Simulation summary

(11-20)-oriented ordered GeTe0.875Se0.125 surface (#160) / r2SCAN+D4 / surface energy per unit area 0.43 J m-2
scheelite-type YVO4 (I41/a), Mg on Y's site / the study of a defect (r2SCAN, against HSE06's band edges) / mid-gap defect formation energy in the most favourable chemical-potential limit 1.24 eV
CsCl-type LaAg (Pm-3m) / r²SCAN / K0 55 GPa [observed: bulk modulus 48.9 GPa (270 K, from measured elastic constants)]
(0001)-oriented CsMg4P3 surface (#166), against: water / band alignment (HSE06, as a correction to r2SCAN+rVV10) / band-edge margin for hydrogen production at pH 7 with the HSE06 hybrid functional 4.16 eV / depth of the valence band edge below the water oxidation level at pH 7 with the HSE06 hybrid functional -3.57 eV / minimum HSE06 band-edge margin of the lowest-energy surface for straddling the water redox potentials at neutral pH -3.57 eV
GaNbO4 (#12) / DD-r2SCANH with spin-orbit coupling / theoretical Eg 6.16 eV
Ca3TeO6 (P21/c) / HSE06 / theoretical direct band gap 5.82 eV / density ρ 4.40 g cm⁻³ / formation energy ΔEcp relative to the most competing phases 16 meV per atom
RbHgAs (P63/mmc) / r²SCAN / magnetization M 0.00 Bohr magnetons per atom
(101)-oriented CuGe2P3 surface (#9) / r2SCAN+rVV10 / surface energy per unit area 1.04 J m-2